Simulation summary

PET-OMat-S (machine-learned potential) run on NbTa2N3 in P-6, -3.6% biaxial strain in the (0001) plane finished: V/N = 11.1 Å^3/atom
DFT (PBEsol) run on BiCs2SbO4 in C2 finished: V/N = 24.2 Å^3/atom
MACE-MPA-0 (machine-learned potential) run on Ag2SrSi2 in I4/mmm finished: V/N = 20.8 Å^3/atom [experiment: volume = 20.11 Å³/atom (diffraction)]
PET-OMAD-S (machine-learned potential) run on SnSi11 in Cm, -1.5% uniaxial strain along [001] finished: V/N = 20.9 Å^3/atom
DFT (PBEsol) run on wurtzite cadmium sulphide in P63mc finished: V/N = 24.8 Å^3/atom [experiment: volume = 25.12 Å³/atom (diffraction)]
DFT (PBEsol) run on NbVO4 in Cmmm (remark: not the ground state) finished: V/N = 10.7 Å^3/atom
DFT (PBE) run on TaOSe in Cmmm finished: V/N = 16.8 Å^3/atom
PBE+D3(BJ) run on BiAuAsBr in R3m, +0.8% uniaxial strain along [1-100] finished: V/N = 27.0 Å^3/atom
SevenNet-l3i5 (machine-learned potential) run on Ag5CuSn2 in Pmm2, +1.5% uniaxial strain along [100] finished: V/N = 18.8 Å^3/atom
DFT (PBEsol) run on Ga2RuSc in Fm-3m finished: V/N = 15.1 Å^3/atom
PBE+D4 run on Al3As2Sb in I-4m2 finished: V/N = 24.8 Å^3/atom
PET-OMat-S (machine-learned potential) run on NbTi3ZrN5 in I4mm, +3% biaxial strain in the (001) plane finished: V/N = 11.0 Å^3/atom
PET-OMat-S (machine-learned potential) run on GeSi2N4 in Pm, -1% biaxial strain in the (001) plane finished: V/N = 11.1 Å^3/atom
DFT (PBE) run on Al2GaInN4 in P3m1, +2% uniaxial strain along [0001] finished: V/N = 12.3 Å^3/atom
PBE+D3(BJ) run on ordered HfS0.5Se1.5 in P-3m1, -2% biaxial strain in the (0001) plane finished: V/N = 22.8 Å^3/atom
DFT (r2SCAN) run on ordered PdSi0.25Ge0.75 in Pm finished: V/N = 15.8 Å^3/atom
GFN1-xTB (tight binding) run on β-gallium nitride finished: V/N = 12.9 Å^3/atom [experiment: GaN (P63mc): volume = 11.52 Å³/atom (diffraction)]
DFT (PBEsol) run on Al3Hf4 in P6/mmm finished: V/N = 18.7 Å^3/atom
PET-OMat-S (machine-learned potential) run on hexagonal molybdenum phosphide finished: V/N = 14.5 Å^3/atom [experiment: volume = 14.35 Å³/atom (diffraction)]
DFT (PBEsol) run on A15 SnV3 finished: V/N = 14.7 Å^3/atom [experiment: volume = 15.39 Å³/atom (diffraction)]
DFT (PBEsol) run on ZnPt in R-3m finished: V/N = 14.3 Å^3/atom [experiment: ZnPt (P4/mmm): volume = 14.40 Å³/atom (diffraction)]
DFT (PBEsol) run on Pb5C4Ge in Imm2 finished: V/N = 20.6 Å^3/atom
MACE-MPA-0 (machine-learned potential) run on titanium orthosilicate (TiSiO4) in Cmmm finished: V/N = 9.3 Å^3/atom
DFT (PBE) run on lanthanum scandate (LaScO3) in P3m1, at 8 GPa finished: V/N = 13.3 Å^3/atom [experiment: LaScO3 (Pnma) at ambient pressure: volume = 13.31 Å³/atom (diffraction)]
SevenNet-l3i5 (machine-learned potential) run on BiTlOSe in P4/mmm finished: V/N = 23.6 Å^3/atom
CHGNet 0.3.0 (machine-learned potential) run on V2TiTaO8 in Cm, -1% biaxial strain in the (001) plane finished: V/N = 12.6 Å^3/atom
PBE+D3 run on AlGaIn2O6 in P-6m2 finished: V/N = 11.6 Å^3/atom
PET-OMAD-S (machine-learned potential) run on InTlSSe in P4/mmm, at 0.5 GPa finished: V/N = 23.8 Å^3/atom
PET-OMat-S (machine-learned potential) run on ordered W0.375Mo0.625N in Pmm2, Pmm2 order with 56% unlike pairs finished: V/N = 10.1 Å^3/atom
DFT (PBEsol) run on SnGeSi4O12 in C2, -0.8% biaxial strain in the (001) plane finished: V/N = 13.4 Å^3/atom
DFT (PBE) run on In3Au5O4 in C2/m, at 5 GPa finished: V/N = 16.5 Å^3/atom
PBE+U run on NiRuBa3O7 in I4mm finished: V/N = 14.9 Å^3/atom